We ran PBE+D3(BJ) on RbO3Cl [R3m, No. 160] (+1.6% strain along the [1-100] axis, no transverse cell relaxation) and found that its calculated band-gap energy is 5.34 eV.
When PbRu3O8 [Cmmm, No. 65] (biaxially strained by -0.5% in the (001) plane) is calculated with LDA, the calculated band-gap energy is 0.00 eV.
When GaAlS3 [Cc, No. 9] is calculated with PBE0@PBE, the calculated band-gap energy is 4.08 eV.
We ran LDA on Cd2SeTe [C222] (C222 order) and found that its calculated band-gap energy is 0.27 eV.
When TaNb4N5 [Cm] (-3% biaxial strain in the (001) plane) is calculated with PBEsol, the calculated band-gap energy is 0.00 eV.
When orthorhombic GeS is calculated with HSE06, the calculated band-gap energy is 1.68 eV. As measured, it has a band gap of 1.6 eV.
We ran PBE0 on chalcopyrite MgSiN2 [I-42d] and found that its calculated band-gap energy is 5.49 eV. Measurements on MgSiN2 (wurtzite-type superstructure, orthorhombic, Pna21) find a band gap of 5.6 eV (powder, X-ray absorption and emission spectroscopy).
When ilmenite-type ZnSiO3 (-0.75% uniaxial strain parallel to [1-100]) is calculated with r2SCAN, the calculated band-gap energy is 4.32 eV.
We ran rev-vdW-DF2 on Zr2S3Te [Pmn21, No. 31] and found that its calculated band-gap energy is 0.00 eV.
We ran r2SCAN on TiCoIrAl [Pmmm, No. 47] and found that its calculated band-gap energy is 0.00 eV.
We ran rSCAN on ZrTiO4 [P-4m2] (at 6 GPa) and found that its calculated band-gap energy is 2.92 eV. In experiments on ZrTiO4 (alloy, Pbcn) at ambient pressure, the band gap is 3.65 eV (diffuse reflectance at room temperature).
When CoPdGe [P-62m] is calculated with PBE, the calculated band-gap energy is 0.00 eV.